First-principles data

## Ag2Te3 (C2)
hybrid DFT (HSE06) results
calculated direct band gap: 1.18 eV

## Cl2HfI2 (P2/c)
HSE06+D3 results
calculated direct band gap: 3.32 eV
density: 5.06 g/cm³
energy relative to competing phases: 15 meV atom⁻¹

## C2N7Na3Rb2 (Fmmm)
DFT (r2SCAN) results
formation energy from the elements: -0.44 eV atom⁻¹

## C4KTl (P-3m1)
r2SCAN+rVV10 results
flat-surface solar absorptance: 61 %
−ε′/ε″ (633 nm): 0.00
optical reflectance for 633 nm light: 36 %
polarization-dependent reflectance difference (633 nm): 25 points

## WOBr3 (Immm)
DFT (r2SCAN) results
magnetic moment per atom: 0.00 μB/atom

## IrSiZr (Pnma)
DFT (r2SCAN) results
Fermi speed: 3.03 10⁵ m/s

## Cs2O7Pb2Sn2 (P-3m1)
r2SCAN+rVV10 results
ΔEQ(¹¹⁹Sn): 0.91 mm/s

## IrSnTh (P-62m)
DFT (r2SCAN) results
magnetic moment per atom: 0.00 μB/atom

## Nb3B3C (Cmcm)
time-dependent r2SCAN results
energy of the dominant peak in the electron energy-loss spectrum from time-dependent DFT: 24.0 eV

## Ca2MgN2 (Cmc21)
GW (G0W0@r2SCAN) results
calculated band gap Eg: 2.86 eV

## B2Hg3O6 (R-3c)
hybrid DFT (HSE06) results
calculated direct band gap: 4.16 eV

## Bi2Cs2Sn (Ibam)
DFT (r2SCAN) results
calculated band gap Eg: 0.64 eV

## MgS2 (Ibam)
r2SCAN+D3 results
formation energy from the elements: -1.00 eV atom⁻¹

## bulk Janus 3R-MoSSe
r2SCAN+rVV10 results
calculated direct band gap: 1.68 eV

## LaLuSe3 (Cmcm)
hybrid DFT (HSE06) results
calculated direct band gap: 1.65 eV

## As3Ca2Mn4P (P-3m1)
hybrid DFT (HSE06) results
calculated direct band gap: 0.91 eV

## Cu2PrSi2 (112) surface (I4/mmm)
DFT (r2SCAN) results
E_vac − EF: 4.14 eV

## Chevrel phase Mo6NaS8
DFT (r2SCAN) results
density: 5.10 g/cm³
energy relative to competing phases: 0 meV atom⁻¹
cohesive energy per atom: 4.79 eV atom⁻¹
electronic DOS g(EF): 0.56 per eV per atom

## DyIS (Pmmn)
r2SCAN+D4 results
minimum optical phonon frequency at q = 0: 38 cm-1
wavenumber of the highest vibrational mode at the Brillouin zone center with TO–LO splitting: 334 cm-1
smallest principal static dielectric constant: 5.20

## IrLaSi (P213)
hybrid DFT (HSE06) results
calculated band gap Eg: 0.00 eV
experimental value: band gap 0 eV (a metal, no gap)

## ordered Cd0.25Zn0.75O (Pmn21)
the Wannier-Mott model (on r2SCAN's masses and permittivity) results
Wannier exciton Bohr radius aX: 23.8 angstrom
Eb (Wannier-Mott): 0.061 eV

## KNbN2 (Pbca)
hybrid DFT (HSE06) results
calculated band gap Eg: 3.20 eV

## K2O8RbScV2 (P-3m1)
DFT (r2SCAN) results
formation energy from the elements: -2.79 eV atom⁻¹

## Br3ClZn (P21/m)
r2SCAN+rVV10 results
magnetic moment per atom: 0.00 μB/atom